Simulation summary

At the GGA-PBEsol level, HfNbO6Pb2 (P4mm, no. 99) shows a formation enthalpy of -2.3 eV atom⁻¹.
According to AM05, InN7Sc6 (Immm, no. 71) (uniaxial strain ε = -1.5% along [010]) has a calculated direct gap Eg,dir of 0.344 eV.
At the rSCAN level, HgZn5Te6 (Pm) shows a calculated Eg of 1.2 eV.
At the GGA-PBE level, C2TaV (P4/mmm, no. 123) shows an elastic-constant Debye temperature TD of 680.0 K.
According to LDA, AlGaNP (P3m1, no. 156) has a V/N of 15 A^3/atom.
At the r²SCAN level, ZrTi4V2N7 (R3m) shows a DOS within ~0.4 eV of EF of 0.517 states/eV per atom.
In experiments on HAlO2 (Pmn21), the bulk modulus is 152 GPa (powder, static compression). At the PBE+D3(BJ) level, HAlO2 (Pnnm) shows a compression modulus of 217 GPa.
At the PBEsol+U level, BiMn2O6Sb (R3, no. 146) (alternating spin-up and spin-down (0001) planes) shows a magnetization M of 0.2 μ_B/atom.
According to GGA-PBEsol, sinoite (N2OSi2) ((001) plane strained biaxially by +2.4%, remaining dimensions unchanged) (remark: doubtful) has a strain-induced change in total energy of 15.57 meV per atom.
At the HSE level, tetragonal PbTiO3 (P4mm) (on the lattice of BaTiO3) shows a calculated Eg of 2.9 eV.
At the MACE-MPA-0+D3(BJ) (machine-learned potential) level, HfO8TiZr2 (I-4, no. 82) (biaxial ε∥ = +3%, (001) plane) shows a V/N of 12 A^3/atom.
At the GGA-PBEsol level, an ultrathin sheet of InS shows a min. optical phonon freq. at Γ (imag. as negative) of 41.10 1/cm.
At the GGA-PBE level, Cd3Hg2Te7Zn2 (R3m, no. 160) (biaxial ε∥ = +0.75%, (0001) plane) shows a strain-induced change in total energy of 0.686 meV per atom and a ⟨σ∥⟩ (tension positive) of 0.498 GPa.
At the PET-MAD-S 1.6 (machine-learned potential) level, InN5Sc4 (I4/m, no. 87) shows a c44 of 155.7 GPa.
According to PW91, FeNi (C2/m, no. 12) (uniaxial strain ε = +1.5% along [010]) has a calculated Eg of 0.0 eV.
According to revPBE+D3, a sheet of CaZnCl4 has an ionization potential of 7.9 eV.